Simulation summary

arsenic(III) iodide (AsI$_3$) (R$\bar{3}$) | r2SCAN | CBM effective mass 0.70 m_e
ordered Cd$_{0.75}$Zn$_{0.25}$Te (Pm) | Stillinger-Weber (force field) | lowest zone-centre optic mode frequency (negative when imaginary) 53.25 cm^-1
InNO$_4$ (P3$_2$21) | SevenNet-l3i5 (machine-learned potential) | cell volume per atom 10.7 Å³/atom
ScHfCo4 (F-43m) | r2SCAN | D(E) averaged from about 0.2 eV below to about 0.2 eV above E$_F$ 1.010 states/eV per atom
L12 Ni$_3$Pd | PBEsol | elastic constant C$_{44}$ 133.3 GPa | maximum local spin moment 0.745 μB | Poisson's ratio from the Hill-averaged bulk and shear moduli 0.304 | polycrystalline longitudinal sound velocity 5.873 km s⁻¹ | polycrystalline shear wave velocity 3.116 km s⁻¹ | Θ$_D$ (elastic) 458.8 K
In$_3$GaPSb$_2$As (Pmm2), uniaxial [001] strain of -1% | PBEsol | cell volume per atom 29.0 Å³/atom
InBP$_2$ (P3m1) | PBEsol | cell volume per atom 17.7 Å³/atom
Hg4S2SeTe (P3m1) | MACE-MPA-0 (machine-learned potential) | elastic constant C$_{44}$ 11.79 GPa | Poisson's ratio from the Hill-averaged bulk and shear moduli 0.352 | polycrystalline longitudinal sound velocity 2.823 km s⁻¹ | polycrystalline shear wave velocity 1.350 km s⁻¹ | Θ$_D$ (elastic) 144.5 K
CdZnSeS (Pmm2), (001) in-plane biaxial strain of -2% | PBE0+D4 | calculated min. direct gap 2.524 eV; vs experiment: Cd0.5Zn0.5S0.5Se0.5 (wurtzite, P63mc): band gap = 2.43 eV (film, 300 K, optical transmission)
β-tin (I4$_1$/amd) | SevenNet-0 (machine-learned potential) | E − E(diamond structure) 13.61 meV per atom
tetragonal barium peroxide, +1.6% (100) biaxial strain, out-of-plane dimension fixed | PBEsol (remark: without LO-TO splitting) | highest phonon wavenumber at q = 0 (without LO–TO splitting) 908 cm^-1; vs experiment: unstrained BaO2 (I4/mmm): highest zone-centre phonon = 843 cm⁻¹ (powder, Raman)
ScTaO4 (Cmmm), -3.6% biaxial strain in the (001) plane | PBE | a-axis lattice constant 6.478 angstrom | length of lattice vector b 6.690 angstrom | lattice parameter c 3.211 angstrom | volumetric mass density 6.918 g cm⁻³ | average nearest-neighbor distance 1.989 angstrom | shortest bond length from O to its first coordination sphere 1.930 angstrom
hcp cobalt | PBEsol | D(E) averaged from about 0.2 eV below to about 0.2 eV above E$_F$ 0.855 states/eV per atom | avg. Fermi velocity v$_F$ 3.473 10⁵ m/s | near-E$_F$ spin polarization -62.26 % | maximum local spin moment 1.580 μB; vs experiment: ordered moment = 1.71 μB (powder, for Co)
ordered SnS$_{1.25}$Se$_{0.75}$, atomically thin sheet, uniaxially strained in-plane by -1%, normal to a shortest lattice vector | HSEsol | calculated min. direct gap 1.664 eV
TlTaO$_4$ (Cmc2$_1$) | SevenNet-l3i5 (machine-learned potential) (remark: doubtful) | cell volume per atom 14.4 Å³/atom
BaPbTi$_2$O$_6$ (P4mm) | revPBE (remark: doubtful: it includes the strain energy of another functional's geometry) | enthalpy of formation -2.53 eV atom⁻¹